According to MACE-MPA-0 (machine-learned potential), CrVHfN3 (I4mm) has a bulk modulus K of 216 GPa.
According to DFT (PBE), Sc₃Zn₂CdGa₃O₁₂ (#8) has a computed Eg of 2.3 eV.
At the SevenNet-0+D3(BJ) (machine-learned potential) level, RbLuSe₂ (#166) (ε_[0001] = -1.5%, uniaxial) shows a strain energy of 1.226 meV per atom and an axial stress under uniaxial loading (tensile positive) of -0.903 GPa.
At the PET-OMAD-S (machine-learned potential) level, Hg2Zn2S3Te (P3m1) (+4.5% shear strain between [1-100] and [0001]) shows a strain energy of 2.692 meV per atom and a shearing stress (τ) of 0.775 GPa.
According to DFT (PBE), Cu₂NiSn (#216) has an E_form of 0.0 eV/atom. Experimentally, Cu2NiSn (alloy, Fm-3m) has a formation enthalpy of -56.39 kJ/mol, or -0.1461 eV/atom (298 K, tin solution drop calorimetry).
According to DFT (PBEsol), ZrO₂ (#29) has a mean atomic volume of 11 A^3/atom. Experiment gives ZrO2 (Pca21) a volume of 11.28 Å³/atom (diffraction).
At the HSE06@PBE level, Cs₂YAgF₆ (#225) ((110)-plane biaxial strain: +4.5%, cell clamped out of plane) shows a computed smallest valence-to-conduction band gap at the same k-point of 5.605 eV.
At the DFT (PBEsol) level, Zr3Co3Ge2Si (P-6) shows an E_form of -0.8 eV/atom.